DFT results

Task: estimate the r2SCAN+rVV10 result for BeSe$_4$Zn$_3$ (space group #215).
Answer: K$_0$ 71 GPa

Q: What does r2SCAN+U give for O$_{12}$Ti$_6$V (space group #1)?
A: The K$_0$ is 205 GPa.

Q: What does r2SCAN give for cochromite (cobalt chromite)?
A: The K$_0$ is 201 GPa.
Measurements on it find a bulk modulus of 209 GPa (powder, synchrotron XRD in diamond anvil cell).

Q: What does r2SCAN give for AlCuZr (space group #74)?
A: The K$_0$ is 127 GPa.

Q: What does r2SCAN give for Mg3Ga2Se6 (space group R3)?
A: The K$_0$ is 36 GPa.

Task: estimate the r2SCAN+U result for CaO$_5$V$_3$ (space group #11).
Answer: K$_0$ 173 GPa

Task: estimate the r2SCAN result for YTaGe (space group P4/nmm).
Answer: K$_0$ 112 GPa

Task: estimate the r2SCAN result for Al$_3$NiZr$_2$ (space group #166).
Answer: K$_0$ 131 GPa

Task: estimate the r2SCAN+U result for NpO$_6$Ti$_2$ (space group #12).
Answer: K$_0$ 164 GPa

Task: estimate the r2SCAN result for Co$_5$Fe$_6$Mn (space group #65).
Answer: K$_0$ 180 GPa

Q: What does r2SCAN give for TiSnO4 (space group P-421m)?
A: The K$_0$ is 219 GPa.

Q: What does r2SCAN give for Fe$_4$Ti$_5$V (space group #123)?
A: The K$_0$ is 177 GPa.

Task: estimate the PBEsol result for Ge$_4$NaPt$_6$ (space group #187).
Answer: K$_0$ 176 GPa

Task: estimate the r2SCAN+rVV10 result for magnesite (MgCO3) (space group R-3c).
Answer: K$_0$ 122 GPa
In the lab, MgCO3 (R-3c) shows a bulk modulus of 111 GPa (calcite-type rhombohedral, single crystal, single-crystal XRD under pressure).

Task: estimate the r2SCAN result for Al$_3$FeNa$_4$O$_8$ (space group #1).
Answer: K$_0$ 85 GPa

Task: estimate the r2SCAN result for cubic perovskite NbO$_3$Sr.
Answer: K$_0$ 190 GPa

Q: What does r2SCAN give for LiScSe$_2$ (space group #166)?
A: The K$_0$ is 49 GPa.

Task: estimate the r2SCAN result for CsCuO2 (space group Cmcm).
Answer: K$_0$ 35 GPa

Q: What does r2SCAN+rVV10 give for dicalcium aluminate (space group #46)?
A: The K$_0$ is 159 GPa.

Task: estimate the r2SCAN result for LaRu2Si2 (space group I4/mmm).
Answer: K$_0$ 126 GPa

Task: estimate the r2SCAN+U result for Mn$_{16}$NaO$_{32}$ (space group #6).
Answer: K$_0$ 138 GPa

Task: estimate the PBEsol result for A15 trichromium silicide.
Answer: K$_0$ 267 GPa

Task: estimate the r2SCAN+U result for O$_6$ScV$_2$ (space group #30).
Answer: K$_0$ 170 GPa

Task: estimate the r2SCAN result for Li2MgGeO4 (space group Pc).
Answer: K$_0$ 86 GPa